revPBE predicts that zirconia (#137) has a calculated widest gap near the Fermi level of 4.101 eV and a calculated gap between filled and empty levels of 4.101 eV. In the lab, it shows a band gap of 5.8 eV (tetragonal). PBE+D3(BJ) gives a Nb-for-Mo substitution in MoS3SeW (#156) (substitution level 1/4) a calculated widest gap near the Fermi level of 0.592 eV and a calculated gap between filled and empty levels of 0.000 eV. HSE06 hybrid DFT predicts that Hg substituting for Mg (site 3 of 3) in Mg5Se2Te3 (C2/m) (1 in 15) has a calculated widest gap near the Fermi level of 0.621 eV and a calculated gap between filled and empty levels of 0.621 eV. AM05 gives AsIr2S2Sb (#4) a calculated widest gap near the Fermi level of 1.128 eV and a calculated gap between filled and empty levels of 1.128 eV. vdW-DF-cx gives As substituting for Se (site 2 of 3) in W2Mo2S5Se3 (P3m1) (1 in 9) a calculated widest gap near the Fermi level of 0.326 eV and a calculated gap between filled and empty levels of 0.000 eV. WC gives an I-for-Se substitution (next to 4 Cd) in Cd2MgSe3 (#156) (substitution level 1/12) a calculated widest gap near the Fermi level of 0.767 eV and a calculated gap between filled and empty levels of 0.000 eV. HSE06@PBE gives a neutral Zn interstitial in MgZn3Te4 (I-42m) (32-atom cell) (remark: doubtful) a calculated widest gap near the Fermi level of 0.715 eV. As measured, undoped MgZn3Te4 (alloy, F-43m) has a band gap of 2.4 eV (UV-vis-NIR transmittance). HSE06 hybrid DFT gives AlInN4Sc2 (#10) a calculated widest gap near the Fermi level of 2.630 eV and a calculated gap between filled and empty levels of 2.630 eV. HSE06 hybrid DFT predicts that Mo2SSeTe2 (#156) has a calculated widest gap near the Fermi level of 0.841 eV and a calculated gap between filled and empty levels of 0.841 eV. WC gives GeSb2SeTe3 (#160) a calculated widest gap near the Fermi level of 0.277 eV and a calculated gap between filled and empty levels of 0.277 eV. DFT (PBE) predicts that the neutral H interstitial in BaF6GaLi (#149) (simulation box of 27 atoms) has a calculated widest gap near the Fermi level of 3.397 eV and a calculated gap between filled and empty levels of 3.397 eV. PBE0 gives WSSe (P-6m2) a calculated widest gap near the Fermi level of 2.129 eV and a calculated gap between filled and empty levels of 2.129 eV. When WSSe (P3m1) is measured, the optical gap is 1.84 eV (film, 1 layer, photoluminescence band centre).